DFT results

Ba6PtS5 (barium platinum sulfide) in C2/m, 600 K by r²SCAN+rVV10 -> κ_lat (a axis) 1.7 W/mK, LTC along the b-axis 1.6 W/mK, lattice thermal conductivity along the c axis 1.8 W/mK
gallosilicate sodalite Na4Ga3Si3O12Cl, 300 K by DFT (r2SCAN) -> κ_lat 3.9 W/mK, lattice thermal conductivity without isotope scattering 3.9 W/mK, lattice thermal conductivity at a grain size of 100 nm 2.2 W/mK, lattice thermal diffusivity 2.0 mm²/s, isochoric heat capacity per unit volume 1.91 MJ/(m³ K), anharmonic phonon linewidth as a percentage of phonon frequency (weighted by heat capacity) 2.4
Al2Te5 (aluminum telluride) in I4/m, 600 K by r²SCAN+rVV10 -> κ_lat (a axis) 1.3 W/mK, LTC along the b-axis 1.3 W/mK, lattice thermal conductivity along the c axis 2.0 W/mK
CoTeSe2 in P21/m, at 300 K by r²SCAN+rVV10 (remark: metallic, and in good metals electrons carry most of the heat; the lattice part leaves out scattering by electrons, so may be too high) -> κ_lat 1.6 W/mK, lattice thermal conductivity without isotope scattering 1.6 W/mK, lattice thermal conductivity at a grain size of 100 nm 1.3 W/mK, lattice thermal diffusivity 0.90 mm²/s, isochoric heat capacity per unit volume 1.73 MJ/(m³ K), anharmonic phonon linewidth as a percentage of phonon frequency (weighted by heat capacity) 3.8
Hg2Sb2O7 pyrochlore, 300 K by DFT (r2SCAN) -> κ_lat 6.2 W/mK, lattice thermal conductivity without isotope scattering 6.3 W/mK, lattice thermal conductivity at a grain size of 100 nm 3.8 W/mK, lattice thermal diffusivity 2.5 mm²/s, isochoric heat capacity per unit volume 2.54 MJ/(m³ K), anharmonic phonon linewidth as a percentage of phonon frequency (weighted by heat capacity) 1.6
M-TbTaO4, 600 K by DFT (r2SCAN) -> κ_lat 3.0 W/mK, lattice thermal conductivity without isotope scattering 3.0 W/mK, lattice thermal conductivity at a grain size of 100 nm 2.6 W/mK, lattice thermal diffusivity 0.99 mm²/s, isochoric heat capacity per unit volume 3.09 MJ/(m³ K), anharmonic phonon linewidth as a percentage of phonon frequency (weighted by heat capacity) 4.8
SrZn2N2 (strontium zinc nitride) in P-3m1, 300 K by DFT (r2SCAN) -> κ_lat (a axis) 8.4 W/mK, LTC along the b-axis 8.4 W/mK, lattice thermal conductivity along the c axis 8.9 W/mK
Ba2TeF2 in I4/mmm, 300 K by r²SCAN+rVV10 -> κ_lat 4.1 W/mK, lattice thermal conductivity without isotope scattering 4.2 W/mK, lattice thermal conductivity at a grain size of 100 nm 2.9 W/mK, lattice thermal diffusivity 2.8 mm²/s, isochoric heat capacity per unit volume 1.49 MJ/(m³ K), anharmonic phonon linewidth as a percentage of phonon frequency (weighted by heat capacity) 1.7
BiCr3(BO3)4 in R32, at 300 K by r²SCAN+U -> κ_lat 9.2 W/mK, lattice thermal conductivity without isotope scattering 9.2 W/mK, lattice thermal conductivity at a grain size of 100 nm 6.3 W/mK, lattice thermal diffusivity 3.5 mm²/s, isochoric heat capacity per unit volume 2.60 MJ/(m³ K), anharmonic phonon linewidth as a percentage of phonon frequency (weighted by heat capacity) 0.97
YTiO3F in C2/m, 300 K by DFT (r2SCAN) -> κ_lat 4.2 W/mK, lattice thermal conductivity without isotope scattering 4.2 W/mK, lattice thermal conductivity at a grain size of 100 nm 3.1 W/mK, lattice thermal diffusivity 1.8 mm²/s, isochoric heat capacity per unit volume 2.37 MJ/(m³ K), anharmonic phonon linewidth as a percentage of phonon frequency (weighted by heat capacity) 3.2
BaCuCrSe3 in P21/m, at 600 K by DFT (r2SCAN) -> κ_lat (a axis) 0.81 W/mK, LTC along the b-axis 1.6 W/mK, lattice thermal conductivity along the c axis 0.97 W/mK
LiNbO3-type PbZnO3 in R3c, at 300 K by DFT (r2SCAN) -> κ_lat 5.5 W/mK, lattice thermal conductivity without isotope scattering 5.5 W/mK, lattice thermal conductivity at a grain size of 100 nm 3.5 W/mK, lattice thermal diffusivity 2.0 mm²/s, isochoric heat capacity per unit volume 2.79 MJ/(m³ K), anharmonic phonon linewidth as a percentage of phonon frequency (weighted by heat capacity) 3.0
ordered ZnSe0.5S0.5 in R3m, 300 K by DFT (r2SCAN) -> κ_lat (a axis) 18 W/mK, LTC along the b-axis 18 W/mK, lattice thermal conductivity along the c axis 17 W/mK
InBr3 (indium bromide) in C2/m, 300 K by r²SCAN+rVV10 -> κ_lat (a axis) 2.0 W/mK, LTC along the b-axis 1.9 W/mK, lattice thermal conductivity along the c axis 0.77 W/mK
1T-SnSe2 in P-3m1, 300 K by r²SCAN+rVV10 -> κ_lat (a axis) 9.7 W/mK, LTC along the b-axis 9.7 W/mK, lattice thermal conductivity along the c axis 1.5 W/mK [measured: thermal conductivity = 6.9 W/(m K) (single crystal, in the basal plane, 300 K, laser flash), thermal conductivity = 0.9 W/(m K) (single crystal, along c, 300 K, laser flash)]
Zr3Pd4Bi2Sb2 (zirconium palladium bismuth antimonide) in I-42m, 600 K by DFT (r2SCAN) -> κ_lat 3.1 W/mK, lattice thermal conductivity without isotope scattering 3.1 W/mK, lattice thermal conductivity at a grain size of 100 nm 1.9 W/mK, lattice thermal diffusivity 1.8 mm²/s, isochoric heat capacity per unit volume 1.74 MJ/(m³ K), anharmonic phonon linewidth as a percentage of phonon frequency (weighted by heat capacity) 1.4
InGaS3 (indium gallium sulfide) in Cmc21, 300 K by r²SCAN+rVV10 -> κ_lat (a axis) 8.2 W/mK, LTC along the b-axis 1.4 W/mK, lattice thermal conductivity along the c axis 7.1 W/mK
MnAs2O6 in P-31m, 600 K by r²SCAN+U -> κ_lat (a axis) 8.6 W/mK, LTC along the b-axis 8.6 W/mK, lattice thermal conductivity along the c axis 3.3 W/mK
PbVO3 (lead vanadium oxide) in P4mm, 300 K by r²SCAN+U -> κ_lat (a axis) 13 W/mK, LTC along the b-axis 13 W/mK, lattice thermal conductivity along the c axis 7.8 W/mK
FeCr2O4 (iron chromium oxide) in I41/amd, 600 K by r²SCAN+U -> κ_lat (a axis) 8.4 W/mK, LTC along the b-axis 8.4 W/mK, lattice thermal conductivity along the c axis 8.2 W/mK
Sr2Ca3As4 (strontium calcium arsenide) in P21/c, 300 K by r²SCAN+rVV10 -> κ_lat (a axis) 1.5 W/mK, LTC along the b-axis 1.6 W/mK, lattice thermal conductivity along the c axis 1.6 W/mK
AgZnAsS3 in Cc, 300 K by DFT (r2SCAN) -> κ_lat (a axis) 0.83 W/mK, LTC along the b-axis 0.58 W/mK, lattice thermal conductivity along the c axis 0.68 W/mK
ordered Ba0.75Ca0.25Se in Cmmm, 300 K by r²SCAN+rVV10 -> κ_lat 3.5 W/mK, lattice thermal conductivity without isotope scattering 3.5 W/mK, lattice thermal conductivity at a grain size of 100 nm 2.2 W/mK, lattice thermal diffusivity 2.9 mm²/s, isochoric heat capacity per unit volume 1.21 MJ/(m³ K), anharmonic phonon linewidth as a percentage of phonon frequency (weighted by heat capacity) 1.7
AlCrS3 (aluminum chromium sulfide) in Pnma, 300 K by DFT (r2SCAN) -> κ_lat (a axis) 11 W/mK, LTC along the b-axis 46 W/mK, lattice thermal conductivity along the c axis 12 W/mK
NbF4 in I4/mmm, at 300 K by r²SCAN+rVV10 -> κ_lat 4.4 W/mK, lattice thermal conductivity without isotope scattering 4.4 W/mK, lattice thermal conductivity at a grain size of 100 nm 4.0 W/mK, lattice thermal diffusivity 1.7 mm²/s, isochoric heat capacity per unit volume 2.62 MJ/(m³ K), anharmonic phonon linewidth as a percentage of phonon frequency (weighted by heat capacity) 5.4
ScZr3F15 in R-3c, at 300 K by DFT (r2SCAN) -> κ_lat 3.2 W/mK, lattice thermal conductivity without isotope scattering 3.2 W/mK, lattice thermal conductivity at a grain size of 100 nm 2.9 W/mK, lattice thermal diffusivity 1.2 mm²/s, isochoric heat capacity per unit volume 2.79 MJ/(m³ K), anharmonic phonon linewidth as a percentage of phonon frequency (weighted by heat capacity) 3.1
Tl2CdSnTe4 in I-42m, at 300 K by r²SCAN+rVV10 -> κ_lat 0.38 W/mK, lattice thermal conductivity without isotope scattering 0.38 W/mK, lattice thermal conductivity at a grain size of 100 nm 0.33 W/mK, lattice thermal diffusivity 0.31 mm²/s, isochoric heat capacity per unit volume 1.25 MJ/(m³ K), anharmonic phonon linewidth as a percentage of phonon frequency (weighted by heat capacity) 6.6
NaSmCoWO6 in P21, at 600 K by r²SCAN+U -> κ_lat 2.1 W/mK, lattice thermal conductivity without isotope scattering 2.1 W/mK, lattice thermal conductivity at a grain size of 100 nm 1.8 W/mK, lattice thermal diffusivity 0.65 mm²/s, isochoric heat capacity per unit volume 3.29 MJ/(m³ K), anharmonic phonon linewidth as a percentage of phonon frequency (weighted by heat capacity) 6.0
LaAs2P in Pm, 600 K by DFT (r2SCAN) (remark: metallic, and in good metals electrons carry most of the heat; the lattice part leaves out scattering by electrons, so may be too high) -> κ_lat 2.6 W/mK, lattice thermal conductivity without isotope scattering 2.6 W/mK, lattice thermal conductivity at a grain size of 100 nm 2.1 W/mK, lattice thermal diffusivity 1.5 mm²/s, isochoric heat capacity per unit volume 1.71 MJ/(m³ K), anharmonic phonon linewidth as a percentage of phonon frequency (weighted by heat capacity) 2.7
FeCl3 in P312, at 600 K by r²SCAN+U+rVV10 -> κ_lat (a axis) 2.3 W/mK, LTC along the b-axis 2.3 W/mK
Mn2PdO6 (manganese palladium oxide) in C2/m, 600 K by r²SCAN+U+rVV10 -> κ_lat 42 W/mK, lattice thermal conductivity without isotope scattering 43 W/mK, lattice thermal conductivity at a grain size of 100 nm 26 W/mK, lattice thermal diffusivity 12 mm²/s, isochoric heat capacity per unit volume 3.47 MJ/(m³ K), anharmonic phonon linewidth as a percentage of phonon frequency (weighted by heat capacity) 0.74
Mg3BN3 in P63/m, 300 K by DFT (r2SCAN) -> κ_lat (a axis) 14 W/mK, LTC along the b-axis 14 W/mK, lattice thermal conductivity along the c axis 14 W/mK